DFT results

Task: estimate the PBEsol result for Ta2Al in P-62m.
Answer: atomic volume 17.1 Å³/atom

Q: What does HSEsol+SOC give for Sc4PAsBi2 in P2/m, monoclinic (pressurized to 1 GPa)?
A: The atomic volume is 22.0 Å³/atom.

Q: What does r2SCAN give for ZrNiCuSi2 (zirconium nickel copper silicide) in I-4m2, tetragonal (+2.4% uniaxial strain parallel to [100])?
A: The atomic volume is 14.0 Å³/atom.

Task: estimate the PET-OMat-S (machine-learned potential) result for intermetallic TaAl2 in Cmmm, orthorhombic.
Answer: atomic volume 16.2 Å³/atom

Q: What does HSE06 give for YZn3P3 (yttrium zinc phosphide) in P6_3/mmc, hexagonal?
A: The atomic volume is 19.6 Å³/atom.

Task: estimate the PBEsol result for AlHfPtPd in F-43m.
Answer: atomic volume 16.1 Å³/atom

Q: What does MEAM (force field) give for fluorite-type PtAl2 in Fm-3m (+2.4% uniaxial strain along [111])?
A: The atomic volume is 17.9 Å³/atom.
In experiments on unstrained PtAl2 (Fm-3m), the volume is 17.20 Å³/atom (diffraction).

Q: What does r2SCAN give for CsZn2BO3Cl2 in R32, rhombohedral ((0001) biaxial strain, ε = -1%)?
A: The atomic volume is 23.0 Å³/atom.

Task: estimate the r2SCAN result for CsO4I in F-43m, cubic.
Answer: atomic volume 24.9 Å³/atom
In the lab, CsO4I (Pnma) shows a volume of 21.20 Å³/atom (diffraction).

Task: estimate the r2SCAN result for intermetallic Ti3Bi in P6_3/mmc, hexagonal.
Answer: atomic volume 18.5 Å³/atom

Q: What does vdW-DF2 give for intermetallic BaLa2Ag3 in P4/mmm, tetragonal?
A: The atomic volume is 32.1 Å³/atom.

Q: What does r2SCAN give for Li2SrSe2 in P-3m1?
A: The atomic volume is 23.2 Å³/atom.

Q: What does PBEsol give for Li2BeSi (lithium beryllium silicide) in F-43m, cubic?
A: The atomic volume is 11.6 Å³/atom.

Q: What does BEEF-vdW give for intermetallic Co4Ni2Al3In3 in I4/mmm, tetragonal?
A: The atomic volume is 13.9 Å³/atom.

Q: What does HSE06 give for Cs2BaMnBr6 (cesium barium manganese bromide) in P-3m1, trigonal?
A: The atomic volume is 43.3 Å³/atom.

Task: estimate the HSE06 result for intermetallic TiNb2Ga in P4_2/mmc, tetragonal.
Answer: atomic volume 16.7 Å³/atom

Task: estimate the r²SCAN+D3(BJ)-ATM result for AgGaGeSe4 in I-4, tetragonal.
Answer: atomic volume 25.0 Å³/atom

Task: estimate the PBEsol result for Ni5SiAs in P4/mmm, tetragonal (+0.5% uniaxial strain parallel to [001]).
Answer: atomic volume 11.5 Å³/atom

Q: What does PBEsol give for In3AlP3As in Amm2, orthorhombic ((010) biaxial strain, ε = +1.2%)?
A: The atomic volume is 25.1 Å³/atom.

Task: estimate the LDA result for Na2Ag2SeTe in P-6m2, hexagonal.
Answer: atomic volume 22.1 Å³/atom

Task: estimate the optB86b-vdW result for intermetallic NbPt2 in Immm, orthorhombic.
Answer: atomic volume 15.9 Å³/atom
In the lab, it shows a volume of 15.60 Å³/atom (diffraction).

Q: What does AM05 give for intermetallic NbCd3 in Pm-3m, cubic?
A: The atomic volume is 19.1 Å³/atom.
As measured, it has a volume of 18.72 Å³/atom (diffraction).

Q: What does optPBE-vdW give for MgZnO2 (magnesium zinc oxide) in Pmn2_1, orthorhombic ((001) biaxial strain, ε = +0.8%)?
A: The atomic volume is 12.9 Å³/atom.

Task: estimate the PBEsol result for Ti3Nb2Pd in P4/mmm.
Answer: atomic volume 16.2 Å³/atom

Task: estimate the r2SCAN result for AlIn3P4 (aluminum indium phosphide) in Cm, monoclinic.
Answer: atomic volume 24.3 Å³/atom

Task: estimate the r²SCAN+rVV10 result for Hf2VNbN4 (hafnium vanadium niobium nitride) in P3m1, trigonal.
Answer: atomic volume 10.6 Å³/atom

Task: estimate the OFR2 result for intermetallic HfZr2Ru3 in P4/mmm, tetragonal (-3% uniaxial strain parallel to [001]).
Answer: atomic volume 16.6 Å³/atom

Task: estimate the HSE06 result for CoAgTe4 (cobalt silver telluride) in P2/m, monoclinic (pressurized to 1 GPa).
Answer: atomic volume 25.1 Å³/atom

Task: estimate the MACE-MPA-0 (machine-learned potential) result for YAl2Ga2 in I4/mmm.
Answer: atomic volume 19.5 Å³/atom

Q: What does r2SCAN give for intermetallic TaNb3Cr8 in P-4m2, tetragonal?
A: The atomic volume is 13.7 Å³/atom.

Task: estimate the OFR2 result for MgZn4SeTe4 in R3m, rhombohedral (pressurized to 2 GPa).
Answer: atomic volume 26.7 Å³/atom

Task: estimate the PBEsol result for MgHgZn2Se4 in I-42m.
Answer: atomic volume 24.8 Å³/atom